Simulation summary

1. Nd<sub>2</sub>Zn<sub>5</sub>Sn (Cmcm), (010) slab, top layer a half layer of Sn, then 2 Nd: r²SCAN work function Φ 3.59 eV
2. W3Fe3N (Fd-3m), (111) surface, ending in 3 W over FeN3: r²SCAN work function Φ 4.16 eV
3. L12 TiPt<sub>3</sub>, (110) slab, top layer TiPt, then 2 Pt: r²SCAN work function Φ 3.54 eV [measured: TiPt3 (Pm-3m): work function 5.02 eV (single crystal, (111) face, ultraviolet photoelectron spectroscopy)]
4. Ta<sub>3</sub>Si<sub>2</sub> (P4/mbm), (100) slab, top layer Si, then Ta: r²SCAN work function Φ 4.35 eV
5. Cu<sub>2</sub>MnTi<sub>3</sub>S<sub>8</sub> (R-3m), (01-12) slab, top layer Cu, then Ti<sub>2</sub>S<sub>4</sub>: r²SCAN work function Φ 5.12 eV
6. FeNi (C2/m), (20-1) surface, ending in Fe over Ni: r²SCAN work function Φ 4.10 eV
7. Nb<sub>5</sub>Ni<sub>4</sub>P<sub>4</sub> (I4/m), (100) slab, top layer P, then Nb: r²SCAN work function Φ 4.33 eV
8. YAuIn (P-62m), (11-21) slab, top layer 2 Au, then 2 Y: r²SCAN work function Φ 3.60 eV
9. LaPd<sub>2</sub>Ge<sub>2</sub> (I4/mmm), (001) slab, top layer La, then Ge: r²SCAN work function Φ 2.26 eV
10. Sc<sub>2</sub>Mn<sub>2</sub>GeSiC (Cm), (20-1) slab, top layer Ge, then Mn: r²SCAN work function Φ 4.67 eV
11. CsCl-type ScPt, (100) slab, top layer a half layer of Pt, then Sc: r²SCAN work function Φ 4.32 eV
12. MgIn (P4/mmm), (001) surface, ending in Mg over In: r²SCAN work function Φ 3.95 eV
13. ZrRhZn (Cmcm), (001) slab, top layer ZrRh, then Zn: r²SCAN work function Φ 3.74 eV
14. MgB<sub>2</sub>C<sub>2</sub> (Cmce), (001) slab, top layer a half layer of Mg, then BC<sub>3</sub>, B<sub>6</sub>C<sub>2</sub> and BC<sub>3</sub>: r²SCAN work function Φ 3.74 eV
15. ScZr<sub>2</sub>N<sub>2</sub> (Immm), (001) slab, top layer Sc, then N: r²SCAN work function Φ 2.96 eV
16. SrLaPt2 (Amm2), (100) surface, ending in half a plane of SrPt over LaPt: r²SCAN work function Φ 2.45 eV
17. MgVRhIr (P4mm), (001) slab, top layer a half layer of Mg, then Ir: r²SCAN work function Φ 3.29 eV
18. Ba<sub>5</sub>Sr<sub>4</sub>In<sub>4</sub> (I4/m), (110) slab, top layer Ba, then In: r²SCAN work function Φ 2.28 eV
19. Mg5Ga2 (Ibam), (010) surface, ending in Mg over Ga: r²SCAN work function Φ 3.49 eV
20. LaNi<sub>4</sub>Sn (Cmmm), (110) slab, top layer a half layer of Ni, then NiSn: r²SCAN work function Φ 4.53 eV
21. ScMn<sub>2</sub>Ga<sub>5</sub> (I4/mmm), (001) slab, top layer 2 Ga, then Mn: r²SCAN work function Φ 4.55 eV
22. OsAl (Pm-3m), (110) surface, ending in OsAl over OsAl: r²SCAN work function Φ 4.90 eV
23. triiron tetraoxide (Imma), (101) slab, top layer Fe, then 4 O: r²SCAN work function Φ 5.09 eV [measured: Fe3O4 (magnetite, Fd-3m): work function 5.2 eV (approximate value)]
24. SrMgPt (Pnma), (001) slab, top layer Sr, then Pt: r²SCAN work function Φ 2.48 eV